Computed values

Formula  Space group  System  expt.  Method  Volume [Å³/atom]
Ga$_{4}$Y$_{3}$N$_{7}$  R3m  -  -  PET-OMat-S (machine-learned potential)  11.9
CaAuGa6  P4/mmm  +1.5% biaxial strain in the (001) plane  -  MACE-MPA-0 (machine-learned potential)  20.8
GaIn$_{3}$AlN$_{5}$  R3m  uniaxial strain ∥ [11-20]: -2.25%  -  r2SCAN+D4  13.4
Se  R-3m  at 8 GPa  Se (P21/c) at ambient pressure: volume 29.81 Å³/atom (299 K, diffraction)  rVV10  22.2